Calculated properties

With DFT-HSE06, we obtain for Ca$_{2}$O$_{4}$Ti (space group I4/mmm) an atomic volume of 12.3 Å³ per atom. With DFT-r2SCAN, we obtain for Ag$_{3}$Nb$_{2}$RhS$_{6}$ (space group R$\bar{3}$m) an atomic volume of 19.2 Å³ per atom. With DFT-r2SCAN, we obtain for GaMg$_{3}$N$_{3}$ (space group R3m) an atomic volume of 12.1 Å³ per atom. Calculations on B$_{2}$NaO$_{6}$Rb$_{2}$Sc (space group P$\bar{3}$m1) with DFT-HSE06 yield an atomic volume of 12.9 Å³ per atom. With r2SCAN+rVV10, we obtain for PbZrCl2 (space group P-6m2) an atomic volume of 26.2 Å³ per atom. Calculations on Ir$_{3}$Li$_{6}$Sb (space group P$\bar{3}$1m) with DFT-r2SCAN yield an atomic volume of 15.9 Å³ per atom. Calculations on BeIrTi (space group P$\bar{6}$2m) with DFT-PBE yield an atomic volume of 12.6 Å³ per atom. With DFT-r2SCAN, we obtain for AgInS$_{2}$ (silver indium sulfide) (space group R$\bar{3}$m) an atomic volume of 20.0 Å³ per atom. When it is measured, the volume is 19.76 Å³/atom (diffraction). Calculations on CdF$_{6}$Po (space group R$\bar{3}$) with DFT-r2SCAN yield an atomic volume of 16.9 Å³ per atom. With optB86b-vdW, we obtain for BrCl$_{2}$Zr (space group Cmcm) an atomic volume of 27.7 Å³ per atom. With r2SCAN+rVV10, we obtain for Cl$_{2}$O$_{3}$Sb$_{2}$Zn (space group Pnma) an atomic volume of 18.9 Å³ per atom. As measured, it has a volume of 19.29 Å³/atom (298 K, diffraction). Calculations on BaAg2S2 (space group P-3m1) with r2SCAN+rVV10 yield an atomic volume of 23.6 Å³ per atom. Experimentally, it has a volume of 23.97 Å³/atom (diffraction). Calculations on Ba2MnZn2As2O2 (space group I4/mmm) with DFT-r2SCAN yield an atomic volume of 19.3 Å³ per atom. With r2SCAN+rVV10, we obtain for TiTaO4I (space group Pmm2) an atomic volume of 16.2 Å³ per atom. With DFT-r2SCAN, we obtain for CaCrO4 (space group I41/amd) an atomic volume of 13.6 Å³ per atom. When it is measured, the volume is 13.89 Å³/atom (diffraction). Calculations on BrCLa (space group C2/m) with DFT-r2SCAN yield an atomic volume of 26.3 Å³ per atom. Calculations on CaHO$_{4}$Ta (space group P2$_{1}$) with DFT-PBEsol yield an atomic volume of 11.3 Å³ per atom. Calculations on BK$_{3}$P$_{2}$ (space group Immm) with r2SCAN+rVV10 yield an atomic volume of 28.9 Å³ per atom. In the lab, BK3P2 (C2/c) shows a volume of 29.20 Å³/atom (diffraction). With r2SCAN+rVV10, we obtain for La2RhBi4 (space group P-4m2) an atomic volume of 30.1 Å³ per atom. With DFT-HSE06, we obtain for cubic lead magnesium tungstate an atomic volume of 12.6 Å³ per atom. In the lab, Pb2MgWO6 (Pnma) shows a volume of 12.88 Å³/atom (diffraction). With DFT-PBE, we obtain for H$_{2}$NY$_{2}$ (space group P$\bar{3}$m1) an atomic volume of 12.8 Å³ per atom. Calculations on CsBr3 (space group R-3m) with DFT-r2SCAN yield an atomic volume of 38.2 Å³ per atom. With DFT-r2SCAN, we obtain for BiPa (space group R$\bar{3}$m) an atomic volume of 32.1 Å³ per atom. Calculations on Pb2Bi2Se5 (space group P-3m1) with r2SCAN+rVV10 yield an atomic volume of 29.0 Å³ per atom.